Computed values

Calculations on K6RhF12 (P-1, No. 2) with r2SCAN meta-GGA yield a net spin moment of 0.2 μB/atom.
Calculations on Ca3Cu2O4Cl2 (I4/mmm, No. 139) with HSE06 hybrid DFT yield a calculated energy gap of 2.7 eV. Measurements on it find a band gap of 1.4 eV (single crystal, 77 K, scanning tunnelling spectroscopy).
With r2SCAN+rVV10, we obtain for Ba3U2PuS9 (C2/m) a dNN(U–S) of 2.60 Å, a dNN(Pu–S) of 2.64 Å and a dNN(Ba–S) of 3.11 Å.
With r2SCAN meta-GGA, we obtain for BaCu2P2 (I4/mmm, No. 139) an avg. Bader vol. (Ba) of 22.6 Å³, an avg. Bader vol. (Cu) of 13.3 Å³ and an avg. Bader vol. (P) of 20.3 Å³.
With r2SCAN meta-GGA, we obtain for La2Zn3 (Fdd2, No. 43) a bare plasma frequency ωpl of 2.40 eV, a root-mean-square Fermi velocity of 2.31 ×10⁵ m/s, a ρλ of 20.9 ×10⁻¹⁶ Ω m², a min. plasma freq. of 2.12 eV, a highest plasma frequency ωp in any direction of 2.66 eV and a resistivity–mean free path product along the best axis of 17.3 ×10⁻¹⁶ Ω m².
Calculations on LaTi2Pt2 (I4/mmm, No. 139) with r2SCAN meta-GGA yield a g(EF) of 0.81 per eV per atom.
Calculations on inverse spinel NiCo2O4 (Imma, No. 74) with r2SCAN+U yield a dNN(Co–O) of 1.90 Å and a dNN(Ni–O) of 1.94 Å.
With r2SCAN meta-GGA, we obtain for Zr3Ti3SiAs2 (P-62m, No. 189) a calculated energy gap of 0.0 eV.
Calculations on Sc4CoNi2Zn (R-3m) with r2SCAN meta-GGA yield a ρλ along the worst axis of 37.2 ×10⁻¹⁶ Ω m².
With r2SCAN+rVV10, we obtain for In5Bi2Te (Cm, No. 8) an absorption cross section per unit volume of a small sphere in water from 400 to 700 nm of 9.6 μm²/μm³ and an absorption cross section per unit volume of a small sphere in water from 700 to 1350 nm of 3.1 μm²/μm³.
With HSE06 hybrid DFT, we obtain for Ba2PtP3 (P21/c) a calculated Eg (with SOC) of 0.00 eV.
Calculations on Zr5Sb3O (P63/mcm, No. 193) with r2SCAN meta-GGA yield an average QTAIM charge of Zr of 1.26 e, an average QTAIM charge of Sb of -1.61 e and an average QTAIM charge of O of -1.46 e.
Calculations on AgScF4 (Cmmm) with r2SCAN meta-GGA yield a m*h,a of 1.4 m_0 and a hole effective mass along c of 9.2 m_0.
Calculations on Y2In3NpTe6 (C2/m, No. 12) with r2SCAN+rVV10 yield an Y 4d orbital occupancy per atom of 1.9, an In 5s orbital occupancy per atom of 1.9, a DOS-weighted average of E − E_VBM over occupied In 5s states of -4.19 eV, an In 5p orbital occupancy per atom of 1.1, a Np 6d orbital occupancy per atom of 2.0 and a Np 5f orbital occupancy per atom of 4.2.
Calculations on K2AgTaS4 (Fddd, No. 70) with r2SCAN+rVV10 shifted to the HSE06 gap yield an index of refraction along a at a wavelength of 589 nm of 2.32, a refractive index for 589 nm light polarised parallel to the b-axis of 2.24 and a refractive index at 589 nm for light polarized along c of 2.19.
Calculations on TiNb2Au (P4/mmm, No. 123) with r2SCAN meta-GGA yield an average QTAIM charge of Ti of 1.27 e, an average QTAIM charge of Nb of 0.31 e and an average QTAIM charge of Au of -1.89 e.